DFT results

compound, space group, case, method, enthalpy of formation [eV per atom], expt.
BiNi₂Tb₅, No. 140, -, r²SCAN, -0.51, -
C₂I₅Y₄, No. 12, -, r²SCAN+rVV10, -1.26, -
ZrTiO4, P21212, -, r²SCAN, -3.48, "ZrTiO4 (alloy, Pbcn): formation enthalpy = -2024 kJ/mol (298 K, oxide-melt solution calorimetry)"
CeIrO₆Sr₂, No. 14, -, r²SCANh, -2.64, -
NdAsTe, Pnma, -, r²SCANh, -1.48, -
Ga₂Ni₃Sc, No. 12, -, r²SCAN, -0.53, -
CaO₃, No. 41, -, HSE06, -1.40, -
F₆MgPd, No. 148, -, r²SCAN, -2.36, -
BiLa₃O₆, No. 206, -, r²SCAN, -3.06, -
spinel cadmium indium selenide, -, -, r²SCAN+rVV10, -0.71, -
MgHgZn2S4, I-42m, -, r²SCANh, -0.98, -
B2 YZn, No. 221, ISPIN = 1, r²SCAN, -0.39, "YZn (Pm-3m): formation enthalpy = -89.7 kJ/mol (give or take 0.023, extrapolated from higher temperatures, at 298 K, from the vapour pressure of zinc)"
Mg2CdZnSe4, I-42m, -, r²SCAN, -1.13, -
Cd₈GeMg₇S₈Se₈, No. 8, -, HSEsol, -1.01, -
FeB-type NiY, -, -, r²SCAN, -0.37, -
CSiTi₃, No. 63, -, r²SCAN, -0.87, -